DFT results

OsSb2 [Pnnm, #58], +2% uniaxial strain along [100] by HSE06@PBE → calculated band gap 0.64 eV [experimental value: unstrained OsSb2 (Pnnm): band gap 0.21 eV (powder, 298 K, diffuse reflectance)]
CaF2 [Pmc21, #26] by DFT (PBE) → calculated band gap 6.42 eV [experimental value: CaF2 (fluorite, Fm-3m): band gap 12.11 eV (298 K)]
Na3AsS4 [P-421c, #114], -2.4% biaxial strain in the (100) plane by HSE06@PBE → calculated band gap 2.43 eV
HfTiSi2 [P21/m] by DFT-LDA → calculated band gap 0.00 eV
HfCrN [Cmmm], +3.38% shear strain between [100] and [001] by DFT-LDA → calculated band gap 0.00 eV
InGa3Al2N6 [Cm], +2% biaxial strain in the (001) plane by optB88-vdW → calculated band gap 1.59 eV
ordered Sn0.4Ge0.6Se [C2/m, #12], +1% biaxial strain in the (001) plane by DFT (PBEsol) → calculated band gap 0.00 eV [experimental value: Sn0.4Ge0.6Se (Pnma): band gap 1.05 eV (nanostructure, diffuse reflectance)]
ZnTe, +1.5% biaxial strain in the (001) plane by DFT (PBE) → calculated band gap 0.93 eV [experimental value: unstrained ZnTe (F-43m): band gap 2.26 eV]
Sn3SSe2 [Immm, #71], on the lattice of Ge3SSe2 by HSE06 hybrid DFT → calculated band gap 0.00 eV
Ca2CoAg [P4/mmm], -1% biaxial strain in the (001) plane by revPBE → calculated band gap 0.00 eV
Zn6STe5 [Cm, #8] by PW91 → calculated band gap 0.72 eV
TaNbO5 [P21/m, #11], +3.38% shear strain between [010] and [100] by HSE06@PBE → calculated band gap 4.12 eV